| Crystal | Space group | Case | experimental value | Theory | Mean atomic volume [Å3/atom] |
|---|---|---|---|---|---|
| Sn2GePb5 | #25 | +3% (001) biaxial strain | - | DFT-PBE | 40.5 |
| rock-salt InAs | Fm-3m | +0.8% biaxial strain in the (111) plane | unstrained InAs (F-43m): volume = 27.79 Å³/atom (diffraction) | DFT-PBEsol | 22.8 |
| AlB3N4 | #6 | -2% [100] uniaxial strain | - | rev-vdW-DF2 | 7.5 |
| In2Ga2As3Sb | #156 | - | - | PET-OMat-S (machine-learned potential) | 28.4 |
| GaAl2As3 | #44 | - | - | DFT (LDA) | 22.4 |
| Pt2Cu3Al3 | #187 | - | - | MACE-MPA-0 (machine-learned potential) | 15.0 |
| Pb2ZrHfO6 | #25 | -1.6% [001] uniaxial strain | - | DFT-PBE | 14.6 |
| HfNbSi2C4 | #156 | -1.5% [0001] uniaxial strain | - | PET-MAD-S 1.6 (machine-learned potential) | 12.7 |
| AuAlTeSe | #129 | - | - | MACE-MPA-0 (machine-learned potential) | 23.7 |
| Y3NbO7 | #65 | - | - | WC | 13.3 |
| Au2P3 | #12 | +3% [001] uniaxial strain | unstrained Au2P3 (C2/m): volume = 18.77 Å³/atom (diffraction) | DFT-r2SCAN | 19.4 |
| Mg2Zn3O5 | R3m | - | - | MACE-MPA-0 (machine-learned potential) | 12.3 |